DFT results

YPdTl (P-62m) by PET-MAD-S 1.6 (machine-learned potential) → volume 22.2 Å3/atom [experiment: volume 21.67 Å³/atom (diffraction)]
rhombohedral TiZrMg2O6 (R3, #146) by CHGNet 0.3.0 (machine-learned potential) → volume 11.2 Å3/atom